First-principles data

Hf2TiS2Se4 [P3m1] by r²SCAN+D3(BJ) (remark: without LO-TO splitting) => highest Γ-point phonon frequency 329 1/cm
MgHg3ZnTe5 (magnesium mercury zinc telluride) [R3m], +2.4% uniaxial strain along [11-20], other dimensions held by PBEsol (remark: without LO-TO splitting) => highest Γ-point phonon frequency 251 1/cm
Cd4SeTe3 [P4/mmm] by LDA (remark: without LO-TO splitting) => highest Γ-point phonon frequency 146 1/cm
Ba2AuN (barium gold nitride) [R-3m] by PBEsol (remark: without LO-TO splitting) => highest Γ-point phonon frequency 338 1/cm
intermetallic HfTi2In [P4/mmm] by PBEsol (remark: without LO-TO splitting) => highest Γ-point phonon frequency 255 1/cm
Cs2RbAsF6 [Fm-3m], +1.6% uniaxial strain along [110] by HSE06 (remark: without LO-TO splitting) => highest Γ-point phonon frequency 477 1/cm
MgCd4Se5 (magnesium cadmium selenide) [I-4] by PET-OMAD-S (machine-learned potential) (remark: without LO-TO splitting) => highest Γ-point phonon frequency 270 1/cm
GeTe3 [P4/mmm] by HSE06 (remark: without LO-TO splitting) => highest Γ-point phonon frequency 163 1/cm
LaLuTa2O8 [C2] by PBEsol (remark: without LO-TO splitting) => highest Γ-point phonon frequency 798 1/cm
CsOsF6 [R-3m] by PBEsol (remark: without LO-TO splitting) => highest Γ-point phonon frequency 664 1/cm
AuGaS2 (gold gallium sulfide) [I-42d], on the lattice of AgGaS2 by r2SCAN (remark: without LO-TO splitting) => highest Γ-point phonon frequency 346 1/cm
Sc2HgIn [Fm-3m] by BEEF-vdW (remark: without LO-TO splitting) => highest Γ-point phonon frequency 176 1/cm
NbSn3S8 (niobium tin sulfide) [P-3m1], at 1 GPa by HSE06+D3(BJ) (remark: without LO-TO splitting) => highest Γ-point phonon frequency 361 1/cm
ZrGa2-type TiAl2, -2% biaxial strain in the (100) plane by HSE06 (remark: without LO-TO splitting) => highest Γ-point phonon frequency 378 1/cm
Ta2Ti2GeSi [P4mm], on the lattice of Zr2Ti2GeSi by r2SCAN (remark: without LO-TO splitting) => highest Γ-point phonon frequency 358 1/cm
Zn3WN4 (zinc tungsten nitride) [I-42m] by HISS (remark: without LO-TO splitting) => highest Γ-point phonon frequency 950 1/cm
NiAs-type IrSn by GAM (remark: without LO-TO splitting) => highest Γ-point phonon frequency 157 1/cm
Mg2SiGeAs4 [I-4] by WC (remark: without LO-TO splitting) => highest Γ-point phonon frequency 388 1/cm
MoV4 [I4/m] by r2SCAN (remark: without LO-TO splitting) => highest Γ-point phonon frequency 268 1/cm
GeSi8C [R3m], at 8 GPa by r2SCAN (remark: without LO-TO splitting) => highest Γ-point phonon frequency 770 1/cm
Rb2HgF5 (rubidium mercury fluoride) [P4/mmm], on the lattice of Cs2HgF5 by PET-MAD-S 1.6 (machine-learned potential) (remark: without LO-TO splitting) => highest Γ-point phonon frequency 442 1/cm
intermetallic Zr2CoIr3In2 [C222], +1% biaxial strain in the (010) plane by r2SCAN (remark: without LO-TO splitting) => highest Γ-point phonon frequency 246 1/cm
intermetallic FeCo2Mg4 [I4/mmm], on the lattice of FeCo2Al4 by MACE-MPA-0 (machine-learned potential) (remark: without LO-TO splitting) => highest Γ-point phonon frequency 464 1/cm
ZrGeO4 [I4_1/amd], -0.5% biaxial strain in the (001) plane by r2SCAN (remark: without LO-TO splitting) => highest Γ-point phonon frequency 917 1/cm; vs experiment: unstrained ZrGeO4 (I41/a): highest zone-centre phonon = 802 cm⁻¹ (powder, Raman spectroscopy)
AgCuAl2S2Te2 [C2] by PBEsol (remark: without LO-TO splitting) => highest Γ-point phonon frequency 394 1/cm
Li4IrO4 [C2/m] by PBEsol (remark: not the ground state; without LO-TO splitting) => highest Γ-point phonon frequency 773 1/cm
AlGeTe3 [P-31m] by vdW-DF3-opt2 (remark: without LO-TO splitting) => highest Γ-point phonon frequency 283 1/cm
YSc2GaC (yttrium scandium gallium carbide) [P4/mmm] by SevenNet-l3i5 (machine-learned potential) (remark: without LO-TO splitting) => highest Γ-point phonon frequency 440 1/cm
In6N3PAs2 [P31m] by HSE06 (remark: without LO-TO splitting) => highest Γ-point phonon frequency 507 1/cm
tetragonal scheelite BiVO4 [I41/a] by HSEsol (remark: without LO-TO splitting) => highest Γ-point phonon frequency 869 1/cm; vs experiment: BiVO4 (monoclinic scheelite (clinobisvanite), C2/c): highest zone-centre phonon = 826 cm⁻¹ (powder, Raman spectroscopy)
intermetallic WCo2 [Immm] by SevenNet-0 (machine-learned potential) (remark: without LO-TO splitting) => highest Γ-point phonon frequency 243 1/cm
HfPtSSe3 [P3m1], at 1.5 GPa by rVV10 (remark: without LO-TO splitting) => highest Γ-point phonon frequency 288 1/cm